Computed values

compound & symmetry & case & experimental value & theory & energy of formation [eV per atom] \\
\hline
TlCa6Li2 & P-62m & - & - & r²SCAN & -0.12 \\
ScRbO2 & R-3m & - & - & r²SCAN & -2.94 \\
tricalcium tellurate & P21/c & - & - & HSEsol & -2.54 \\
CuYTe2 & P3m1 & - & - & r2SCAN+rVV10 & -1.05 \\
Bi16AcGd15O48 & R3 & - & - & r²SCAN & -2.45 \\
In4BeNi15Er4 & R3m & without spin polarization & - & r²SCAN & -0.40 \\
Sn7Co2Pr3 & Cmmm & - & - & r²SCAN & -0.51 \\
CoScSi3 & Cmmm & - & - & r²SCAN & -0.57 \\
In2C3N6 & R-3c & - & - & r²SCAN & -0.04 \\
SnCdCuAgSe4 & I-4 & - & - & HSE06+D3 & -0.40 \\
antiperovskite SnBa3O & Pm-3m & - & - & r²SCAN & -1.62 \\
CdMg15 & P-6m2 & - & - & r²SCAN & -0.01 \\
PbRaCl2F2 & P4mm & - & - & HSE06 & -2.58 \\
InBi3O6 & Ia-3 & - & - & r2SCAN+rVV10 & -1.37 \\
Ni27CrSi26 & Pm-3m & without spin polarization & - & r²SCAN & -0.25 \\
rhombohedral bismuth triselenide & - & - & formation enthalpy = -139.6 kJ/mol (powder, 298 K, EMF of concentration cells) & r2SCAN+D4 & -0.44 \\
Hf36C & P-3m1 & without spin polarization & - & r²SCAN & -0.06 \\
MnMoB2 & Pmmn & without spin polarization & - & r²SCAN & -0.33 \\
Pb2SbI & R-3m & - & - & r2SCAN+rVV10 & -0.33 \\
NbZr7N8 & Fm-3m & - & - & r²SCAN & -1.83 \\
PdCaF4 & I4/mcm & - & - & r²SCAN & -2.82 \\
AlCoFe & P3m1 & - & - & r²SCAN & -0.29 \\
parakeldyshite (ZrNa2Si2O7) & P-1 & - & formation enthalpy = -865.93 kcal/mol (298 K) & r²SCAN & -3.00 \\
Ti2PSe & P-6m2 & - & - & r²SCAN & -1.25 \\
Sc2SeS2 & C2/m & - & - & r²SCAN & -2.12 \\
NiMnV4O12 & C2 & - & - & r2SCAN+U & -2.22 \\
GaZn2LiSe4 & I-42m & - & - & r²SCAN & -0.95 \\
α-distrontium divanadate & P-1 & - & - & r²SCAN & -3.03 \\
SnRh4Ti4Sb3 & P-43m & - & - & r²SCAN & -0.86 \\
Zn3Fe5 & Cmmm & - & - & r²SCAN & 0.00 \\
Th2Si3 & Imm2 & - & - & r²SCAN & -0.62 \\
Mo2IrB2 & Pnnm & - & - & r²SCAN & -0.43 \\